First-principles data

formula	symmetry	case	functional	remark	result	observed
HfZrTi₂Ni₂Ru₂	P4̄m2	-	GGA-PBEsol	-	single-crystal elastic constant C33 216.5 GPa; single-crystal elastic constant C44 60.11 GPa; Poisson's ratio (Voigt–Reuss–Hill average) 0.397; longitudinal wave speed cL in a polycrystal 5.059 km/s; shear sound speed (polycrystalline) 2.089 km/s; Debye characteristic temperature from elastic data 285.1 K	-
FeNbF6	Fm-3m	spins alternating (311) planes	GGA-PBEsol	-	atomic volume 16 Å³/atom	FeNbF6 (R-3): volume = 14.85 Å³/atom (diffraction)
PtCu₂Al	P4/mmm	-	LAK	doubtful: it includes the strain energy of another functional's geometry	E_f -0.5 eV per atom	-
C₂₄H₂₀ClNO₂Te₂	P1̄	-	r²SCAN+D3(BJ)	-	E_f -0.1 eV per atom	-
AsS₂	C2/m	-	r²SCAN+D3(BJ)	-	atomic volume 23 Å³/atom	-
BaGa2P2O7	R32	on the lattice of BaGa2B2O7	HSE	doubtful: a control may not isolate what it is meant to, or may not be quite as described	theoretical minimum vertical band gap 5.443 eV; reciprocal of the direction-averaged inverse hole effective mass 1.758 m₀	-
BaPt₃Cu₂	P6/mmm	-	GGA-PBEsol	-	atomic volume 18 Å³/atom	-
cubic Laves phase PuPt₂	-	-	MACE-MPA-0 (machine-learned potential)	-	longitudinal wave speed cL in a polycrystal 3.630 km/s; shear sound speed (polycrystalline) 1.830 km/s; Debye characteristic temperature from elastic data 227.7 K	-
SnGe2STe2	P-3m1	at 3 GPa	DFT-LDA	-	atomic volume 24 Å³/atom	-
Ga8Te3Se5	P3m1	+3% biaxial strain in the (0001) plane	rev-vdW-DF2	-	atomic volume 28 Å³/atom	-
UIr₃B₂	P6/mmm	[0001] axis strained uniaxially by +0.5%	PBEsol+SOC	-	near-Fermi-level density of states (DOS, window half-width ≈ 0.2 eV) 1.017 states/eV per atom; highest spin magnetic moment among all atomic sites 1.560 Bohr magnetons; highest atom-resolved orbital moment mL in absolute value 1.567 Bohr magnetons	-
SrCu₂TiS₄	I222	under 3 GPa	r²SCAN	-	unit cell dimension a 6.027 Å; lattice parameter b 6.839 Å; unit cell dimension c 7.707 Å; mass per unit volume 4.086 g/cm^3; mean distance to the closest neighbouring atom 2.318 Å; mean bond length between the Sr site and its 8 nearest neighbours 3.075 Å	-
3R-TaS₂	R3m	-	MN15-L	-	near-Fermi-level density of states (DOS, window half-width ≈ 0.2 eV) 0.754 states/eV per atom; mean magnitude of the group velocity on the Fermi surface 2.661 10⁵ m/s	-
Mg₃Zn₃Se₂Te₄	P3m1	-	GGA-PBEsol	-	single-crystal elastic constant C33 80.07 GPa; single-crystal elastic constant C44 13.64 GPa; Poisson's ratio (Voigt–Reuss–Hill average) 0.333; longitudinal wave speed cL in a polycrystal 3.890 km/s; shear sound speed (polycrystalline) 1.946 km/s; Debye characteristic temperature from elastic data 213.3 K	-
C6H10N22O4	P-1	at 1.5 GPa	r²SCAN+D3(BJ)	-	mass per unit volume 2.004 g/cm^3; mean distance to the closest neighbouring atom 1.194 Å; shortest C–neighbor distance in the first coordination shell 1.301 Å; longest C–neighbour distance in the first coordination sphere 1.429 Å; volume change -9.412 %	-
NbSnAs	P4/nmm	-	GGA-PBEsol	-	frequency of the lowest Γ-point optical mode (negative values denote imaginary frequencies) 73.25 cm-1	-
C6H12	P21/c	at 2 GPa	vdW-DF-cx	-	electron effective mass m* 1.48 m₀	-
CdHg₂ZnTe₄	I4̄	-	GGA-PBEsol	-	E_f -0.3 eV per atom	-
thortveitite-type In₂Ge₂O₇	-	-	HSE	-	theoretical minimum vertical band gap 3.827 eV	band gap = 4.43 eV
C₄H₄N₈	P2₁/c	under 2 GPa	rVV10	doubtful	reciprocal of the direction-averaged inverse hole effective mass 2.459 m₀	-
Ba₂PbMnO₆	P3̄m1	120° spin spiral	LDA+U	-	highest spin magnetic moment among all atomic sites 3.023 Bohr magnetons	-
LaAgO₃	Ama2	-	r²SCAN0	-	theoretical minimum vertical band gap 3.663 eV	-
MgNiN	P4/mmm	-	MACE-MPA-0 (machine-learned potential)	-	single-crystal elastic constant C44 28.41 GPa; Poisson's ratio (Voigt–Reuss–Hill average) 0.296; longitudinal wave speed cL in a polycrystal 6.542 km/s; shear sound speed (polycrystalline) 3.521 km/s; Debye characteristic temperature from elastic data 515.3 K	-
Nb₆CoRh	Pm3̄	-	SCAN	doubtful: it includes the strain energy of another functional's geometry	E_f -0.2 eV per atom	-
Si₂Te₃	P3̄1m	-	LDA+SOC	-	near-Fermi-level density of states (DOS, window half-width ≈ 0.2 eV) 0.382 states/eV per atom	-
C₅H₄N₂O₂	P2₁/m	-	HSE12s	-	theoretical electronic band gap 4.6 eV	-
BaAl₂PbO₆	R3̄	-	GGA-PBEsol	-	theoretical minimum vertical band gap 2.885 eV	-
Pd₂Ge	P6₃/mmc	-	GGA-PBEsol	-	E_f -0.4 eV per atom	-
WNb	Cmm2	-	PET-OMat-S (machine-learned potential)	-	atomic volume 17 Å³/atom	-
SrNiAgSi	R3m	-	SevenNet-l3i5 (machine-learned potential)	-	E_f -0.3 eV per atom	-
TiWGe	P4/nmm	-	vdW-DF2	doubtful: it includes the strain energy of another functional's geometry	E_f 0.0 eV per atom	-
FePtSe₄	P2₁/c	-	GGA-PBEsol	doubtful	atomic volume 17 Å³/atom	-